MACE-MPA-0 (machine-learned potential) gives Pb3C2Ge [C222_1] a heat of formation of 1.09 eV/atom.
rigid-ion Morse (force field) gives GeSiO4 [I-4] (-1% strain applied along the [100] axis) (remark: doubtful) a strain energy Es of 0.669 meV/atom and a σ (uniaxial, tension positive) of -1.127 GPa.
DFT-PBEsol predicts that tungsten trisulphide [Pm-3m] ((001) in-plane biaxial strain of +4.5%) (remark: doubtful) has a strain energy Es of 66.74 meV/atom.
DFT (LDA) predicts that TaPt2S4Se2 [P-3m1] (remark: doubtful: it includes the strain energy of another functional's geometry) has a heat of formation of -0.66 eV/atom.
PET-OMat-S (machine-learned potential) gives L12 ScPd3 [Pm-3m] a compression modulus of 141 GPa.
DFT-PBE gives CdSnF6 [R-3] ((0001) in-plane biaxial strain of +3%) (remark: without LO-TO splitting) a highest optical phonon frequency at Γ of 574 cm-1.
DFT-PBE predicts that CoNi3Sn4 [P2/m] has a heat of formation of -0.08 eV/atom.
rev-vdW-DF2 gives C15 CaAl2 [Fd-3m] a density of states within about 0.2 eV of the Fermi energy of 0.474 states/eV per atom, a Voigt–Reuss–Hill shear modulus of 40.70 GPa, a Young's modulus (Voigt–Reuss–Hill average) of 97.00 GPa, a second-order elastic constant C11 of 106.1 GPa, a second-order elastic constant C12 of 25.61 GPa and a second-order elastic constant C44 of 41.01 GPa. In the lab, it shows a Young's modulus of 85.5 GPa (nanoindentation) and a C11 of 97 GPa.
vdW-DF predicts that AuCuHg2Si2 [F222] has a density of states within about 0.2 eV of the Fermi energy of 0.385 states/eV per atom.
DFT (LDA) gives Sr2TiSnO6 [P4/mmm] a cell volume per atom of 12.3 Å3/atom.
DFT-PBE gives CaRh2P2 [I4/mmm] a crystallographic density Dx of 6.442 g/cm³, a mean nearest-neighbour (NN) spacing of 2.479 angstrom, a lattice parameter a of 4.038 angstrom, a c lattice constant of 9.732 angstrom and a ⟨d⟩ from the Ca site to its 20 NNs of 3.271 angstrom. In the lab, it shows a = 4.018, c = 9.655 Å (ThCr2Si2-type collapsed tetragonal, single crystal, X-ray diffraction).
DFT (LDA) predicts that ferroelectric lithium tantalate [R3c] has a lowest optical phonon frequency at Γ (imaginary shown as negative) of 146.2 cm-1.